DFT results

| compound | symmetry | functional | remark | E_form [eV per atom] | observed |
|---|---|---|---|---|---|
| Sr3Hf2NbO9 | P4/mmm | r2SCAN meta-GGA | - | -3.5 | - |
| Fe2Pt3Ni3 | P-4m2 | AM05 | doubtful: it includes the strain energy of another functional's geometry | -0.2 | - |
| Li2TaNbO6 | R3 | GGA-PBEsol | - | -2.7 | - |
| Sn2SSeTe2 | C2/m | GGA-PBEsol | doubtful: it includes the strain energy of another functional's geometry | -0.2 | - |
| Ru2PtCuAl2 | P4mm | SevenNet-0 (machine-learned potential) | not the ground state | -0.4 | - |
| NaLaTi2O6 | I-42m | DFT-LDA | doubtful: it includes the strain energy of another functional's geometry | -3.4 | - |
| TaNbO5 | Cmcm | GGA-PBEsol | - | -2.6 | - |
| Cs2Au2Br3Cl3 | Fmm2 | PET-OMAD-S (machine-learned potential) | - | -1.1 | - |
| Au4Ag5In3 | P3m1 | vdW-DF-cx | - | -0.1 | - |
| NbTa | P4/mmm | GGA-PBE | - | 0.2 | - |
| NaInO2 | P4mm | GGA-PBEsol | - | -1.2 | - |
| B2PSb | R3m | r²SCAN+D3(BJ) | doubtful: it includes the strain energy of another functional's geometry | 0.1 | - |
| PtNi | Pmmn | GGA-PBE | doubtful: it includes the strain energy of another functional's geometry | 0.0 | PtNi (P4/mmm): formation enthalpy = -19 kJ/mol (298 K, calorimetry) |
| MgZnO2 | P3m1 | GGA-PBE | doubtful: it includes the strain energy of another functional's geometry | -2.0 | - |
| TaNb2CO2 | Cm | GGA-PBE | - | -1.2 | - |
| HfZrTi2S8 | C222 | r2SCAN meta-GGA | - | -1.5 | - |
| GeSiO4 | F-43m | GGA-PBE | - | -2.0 | - |
| Zr3Ti2Si3 | P63/mcm | revTPSS | - | -1.0 | - |
| SnAs2S2Te2 | I-4m2 | GGA-PBE | - | 0.1 | - |
| GdLaP10 | P21/m | PBE+U | - | -0.6 | - |
| Pb2SSeTe2 | C2/m | SevenNet-0 (machine-learned potential) | - | -0.1 | - |
| Si5C4Ge | R3m | revTPSS | doubtful: it includes the strain energy of another functional's geometry | -0.1 | - |
| PdPtGeSi | Pm | r2SCAN meta-GGA | doubtful: it includes the strain energy of another functional's geometry | -0.5 | - |
| K2OsCl5Br | I4mm | r2SCAN meta-GGA | doubtful: it includes the strain energy of another functional's geometry | -1.4 | - |
| Mg2CdZn3O6 | P3m1 | GGA-PBE | - | -1.7 | - |
| WRh | P-6m2 | GGA-PBEsol | - | -0.1 | - |
| Pd2Ge | Pnma | GGA-PBE | - | -0.5 | - |
| SnMoS4 | P-6m2 | rev-vdW-DF2 | - | -0.5 | - |
| ScAl5N6 | C2/m | GGA-PBEsol | - | -1.5 | - |
| CuSbTe2 | Pmn21 | PBE+D3(BJ) | - | 0.1 | - |
| Ga8Te2Se3S3 | P3m1 | optB88-vdW | doubtful: it includes the strain energy of another functional's geometry | -0.6 | - |
| BiSbSTe2 | R3m | r2SCAN meta-GGA | doubtful: it includes the strain energy of another functional's geometry | -0.2 | - |